DFT results

Compound & Symmetry & System & Method & Remark & Computed smallest direct gap [eV] & measured \\
\hline
palmierite-type O$_{8}$P$_{2}$Sr$_{3}$ & - & -1% uniaxial strain along [11-20] & PBE0@PBE & - & 8.424 & - \\
tetragonal PbSe$_{5}$Sn$_{4}$ & I4/mmm & - & HSE06 & doubtful: the gap is so narrow that the bands may be crossed or inverted & 0.136 & - \\
GaAlN2 & P3m1 & +1% biaxial strain in the (10-10) plane & PBEsol & - & 2.416 & - \\
defect chalcopyrite HgGa2Se4 & I-4 & +1.5% uniaxial strain along [001], other dimensions held & HSE06@PBE & - & 1.771 & unstrained HgGa2Se4 (thiogallate, I-4): smallest direct gap 1.95 eV (300 K, optical) \\
monoclinic As$_{3}$Ga$_{4}$In$_{4}$P$_{5}$ & Cm & - & HSE06@PBE & - & 0.905 & - \\
cubic perovskite BaO$_{3}$Ti & - & - & GW (G0W0@PBEsol) & - & 3.270 & band gap 3.41 eV (thermal gap from high-temperature equilibrium conductivity (above 600 C), conductivity minimum vs PO2) \\
ZnO & F-43m & -1.5% biaxial strain in the (110) plane & LDA (VWN) & - & 0.638 & unstrained ZnO (zinc blende, F-43m): band gap 3.27 eV \\
orthorhombic O$_{2}$Si & C222$_{1}$ & - & r2SCAN & - & 6.321 & O2Si (P42/mnm): optical gap 8.75 eV (single crystal, 290 K, optical absorption threshold) \\
BiPO4 & Cmcm & at 6 GPa & HSE06@PBE & - & 5.686 & - \\
rhombohedral ordered AlSe$_{0.5}$S$_{0.5}$ & R3m & - & HSE06@PBE & - & 3.239 & - \\
CuBiS3 & C2/m & at 6 GPa & PBE & doubtful: the gap is so narrow that the bands may be crossed or inverted & 0.023 & - \\
rhombohedral GeSe & R3m & +1% biaxial strain in the (0001) plane & PBE & - & 0.515 & unstrained GeSe (Pnma): smallest direct gap 1.15 eV (single crystal, room-temperature absorption) \\
tetragonal O$_{3}$SrZr & P4mm & - & WC & - & 3.658 & - \\
GaInO3 & R-3c & - & r2SCAN & - & 2.182 & GaInO3 (β-Ga2O3 type, C2/m): band gap 3.3 eV (approximate) \\
orthorhombic NbO$_{6}$Pb$_{2}$Sc & Amm2 & +1% biaxial strain in the (001) plane & PBE0 & - & 4.467 & unstrained NbO6Pb2Sc (alloy, Pm-3m): band gap 3.2 eV (optical absorption edge) \\
Sb6STe8 & - & sheet & TPSS & - & 0.887 & - \\
trigonal AlAsIn$_{2}$Sb$_{2}$ & P3m1 & at 2 GPa & PBE0 & - & 0.841 & - \\
rhombohedral MgS$_{3}$Se$_{2}$Zn$_{4}$ & R3m & - & revTPSS & - & 1.617 & - \\
ZrSiO4 & P-4m2 & - & optB88-vdW & - & 2.442 & - \\
Cd3ZnSe4 & Pm & +2.4% uniaxial strain along [100] & PBEsol & - & 0.490 & - \\
tetragonal ordered Ga$_{0.5}$Al$_{0.5}$Sb & P-4m2 & - & r2SCAN0 & doubtful: the step to a band edge, which was taken from another method's bands, may not hold here & 1.826 & - \\
trigonal Al$_{2}$As$_{3}$Ga & P3m1 & on the lattice of GaAl2P3 & PBEsol & - & 1.710 & - \\
orthorhombic Ag$_{2}$BaS$_{4}$Sn & I222 & - & PBE0@PBE & - & 2.753 & - \\
tetragonal C$_{2}$Sr & - & +3% uniaxial strain along [001] & GW (G0W0@PBE) & - & 4.371 & - \\